Crystal, Symmetry, Case, Method, Remark, Result, measured
monoclinic Ti2Al2O7, C2/c, "under uniaxial strain of +2.25% in the [001] direction, other dimensions fixed", r2SCAN+rVV10, -, theoretical smallest direct gap 4.112 eV, -
HgSnSeTe, P63mc, at 1.5 GPa, HSE06 hybrid DFT, -, theoretical smallest direct gap 0.640 eV; median energy of the optical transitions 3.268 eV, -
cinnabar-type mercury selenide, P3221, +3.6% shear deformation between [11-20] and [1-100], rev-vdW-DF2, doubtful: two programs disagree under rev-vdW-DF2, theoretical smallest direct gap 0.617 eV, unstrained HgSe (F-43m): band gap 0.0 eV (zero-gap material)
rhombohedral InKSe2, R-3m, at the lattice parameters of AgInSe2, r2SCAN meta-GGA, -, theoretical smallest direct gap 2.365 eV, "InKSe2 (C2/c): optical gap 2.71 eV (at an unstated temperature, from a Tauc plot of absorption, on a film)"